## K2RuNbO6 in Imma
r²SCAN results
largest local moment: 1.48 μ_B
saturation magnetisation μ_0M_s: 0.00 T
ferromagnetic stabilization energy relative to the lowest competing magnetic order: -25.2 meV per magnetic atom

## B2 Co3 Ti1 in P6/mmm
r²SCAN results
largest local moment: 0.52 μ_B
saturation magnetisation μ_0M_s: 0.00 T
magnitude of the spin polarization at the Fermi level: 0.0 %
ferromagnetic stabilization energy relative to the lowest competing magnetic order: -2 meV per magnetic atom

## Ga5 Mn1 Zr1 in P4/mmm
r²SCAN results
largest local moment: 2.57 μ_B
saturation magnetisation μ_0M_s: 0.00 T
magnitude of the spin polarization at the Fermi level: 0.0 %
ferromagnetic stabilization energy relative to the lowest competing magnetic order: -81 meV per magnetic atom

## Ag2 Br4 Co1 in I-42m
r2SCAN+rVV10 results
largest local moment: 2.49 μ_B
saturation magnetisation μ_0M_s: 0.00 T
ferromagnetic stabilization energy relative to the lowest competing magnetic order: -2 meV per magnetic atom

## Ag1 Cr1 Se2 in P63mc
r²SCAN results
largest local moment: 2.94 μ_B
saturation magnetisation μ_0M_s: 0.00 T
ferromagnetic stabilization energy relative to the lowest competing magnetic order: -2 meV per magnetic atom
measured: Ag1 Cr1 Se2 (hexagonal delafossite-type, polar R3m): saturation moment per atom = 0.7 μB (single crystal, in a saturating field, pulsed-field magnetization); Ag1 Cr1 Se2 (layered R3m, ordered Ag): ordered moment = 2.58 μB (for Cr, 1.5 K, neutron powder diffraction)

## CoNi7 in P4/mmm
r²SCAN results
largest local moment: 1.98 μ_B
saturation magnetisation μ_0M_s: 0.96 T
magnitude of the spin polarization at the Fermi level: 75 %
ferromagnetic stabilization energy relative to the lowest competing magnetic order: 42 meV per magnetic atom

## Fe1 Li1 O6 Si2 in P-4
r2SCAN+U results
largest local moment: 3.80 μ_B
saturation magnetisation μ_0M_s: 0.00 T
ferromagnetic stabilization energy relative to the lowest competing magnetic order: -6 meV per magnetic atom

## Br2 Cl4 Mo1 Ti1 in P2/c
r2SCAN+U+rVV10 results
largest local moment: 2.15 μ_B
saturation magnetisation μ_0M_s: 0.00 T
ferromagnetic stabilization energy relative to the lowest competing magnetic order: -3 meV per magnetic atom

## F24 Mg1 Na8 Ni4 Sr3 in P1
r²SCAN results
remark: the magnetic order is undecided
largest local moment: 1.71 μ_B
saturation magnetisation μ_0M_s: 0.00 T
ferromagnetic stabilization energy relative to the lowest competing magnetic order: 0.0 meV per magnetic atom

## TlRu(PO4)2 in R-3
r²SCAN results
largest local moment: 1.49 μ_B
saturation magnetisation μ_0M_s: 0.00 T
ferromagnetic stabilization energy relative to the lowest competing magnetic order: -26 meV per magnetic atom

## B1 Fe3 Ni1 Y1 in P6/mmm
r²SCAN results
largest local moment: 2.51 μ_B
saturation magnetisation μ_0M_s: 0.00 T
magnitude of the spin polarization at the Fermi level: 0.0 %
ferromagnetic stabilization energy relative to the lowest competing magnetic order: -11 meV per magnetic atom

## B1 Be3 Cr2 in P63/mmc
r²SCAN results
largest local moment: 1.21 μ_B
saturation magnetisation μ_0M_s: 0.00 T
magnitude of the spin polarization at the Fermi level: 0.0 %
ferromagnetic stabilization energy relative to the lowest competing magnetic order: -12 meV per magnetic atom

## Cs3FeO3 in P-62m
r²SCAN results
largest local moment: 3.40 μ_B
saturation magnetisation μ_0M_s: 0.34 T

## Co1 Mn1 S2 in R-3m
r²SCAN results
largest local moment: 4.22 μ_B
saturation magnetisation μ_0M_s: 0.00 T

## Mn1 Si1 Sr1 in P4/nmm
r²SCAN results
largest local moment: 3.89 μ_B
saturation magnetisation μ_0M_s: 0.00 T
magnitude of the spin polarization at the Fermi level: 0.0 %
ferromagnetic stabilization energy relative to the lowest competing magnetic order: -278 meV per magnetic atom

## Y2MnO2I4 in P-4m2
r2SCAN+rVV10 results
largest local moment: 4.33 μ_B
saturation magnetisation μ_0M_s: 0.00 T
ferromagnetic stabilization energy relative to the lowest competing magnetic order: -88.6 meV per magnetic atom

## Al3 O6 V1 in P-1
r2SCAN+U results
largest local moment: 1.51 μ_B
saturation magnetisation μ_0M_s: 0.00 T
ferromagnetic stabilization energy relative to the lowest competing magnetic order: -1.7 meV per magnetic atom

## Ni(NH3)2I2 in C2/m
r2SCAN+rVV10 results
largest local moment: 1.35 μ_B
saturation magnetisation μ_0M_s: 0.00 T
ferromagnetic stabilization energy relative to the lowest competing magnetic order: -223.6 meV per magnetic atom

## Fe1 I1 Na1 O6 in C2
r2SCAN+U results
largest local moment: 3.40 μ_B
saturation magnetisation μ_0M_s: 0.00 T
ferromagnetic stabilization energy relative to the lowest competing magnetic order: -2 meV per magnetic atom

## double perovskite Sm2CoMnO6
r2SCAN+U results
remark: 4f moments left out
largest local moment: 2.75 μ_B
saturation magnetisation μ_0M_s: 0.62 T
ferromagnetic stabilization energy relative to the lowest competing magnetic order: 17 meV per magnetic atom

## Fe1 La1 O3 in R-3c
GGA-PBEsol results
largest local moment: 2.36 μ_B
saturation magnetisation μ_0M_s: 0.60 T
magnitude of the spin polarization at the Fermi level: 62 %
ferromagnetic stabilization energy relative to the lowest competing magnetic order: 69 meV per magnetic atom
measured: Fe1 La1 O3 (orthoferrite (perovskite), Pnma): saturation magnetisation = 0.00829 T (298 K, weak net moment of canted antiferromagnet); Fe1 La1 O3 (orthorhombic perovskite, Pnma): ordered moment = 4.6 μB (for Fe)

## Eu2 F6 Li1 Na1 in R-3
r2SCAN+rVV10 results
largest local moment: 6.74 μ_B
saturation magnetisation μ_0M_s: 1.29 T
ferromagnetic stabilization energy relative to the lowest competing magnetic order: 2 meV per magnetic atom

## Mg1 Mn1 Si1 in P4/nmm
r²SCAN results
largest local moment: 3.92 μ_B
saturation magnetisation μ_0M_s: 0.00 T
magnitude of the spin polarization at the Fermi level: 0.0 %
ferromagnetic stabilization energy relative to the lowest competing magnetic order: -270 meV per magnetic atom

## Cs3V2Br9 in P-3m1
r2SCAN+U+rVV10 results
remark: the magnetic order is undecided
largest local moment: 1.82 μ_B
saturation magnetisation μ_0M_s: 0.00 T
ferromagnetic stabilization energy relative to the lowest competing magnetic order: 0.0 meV per magnetic atom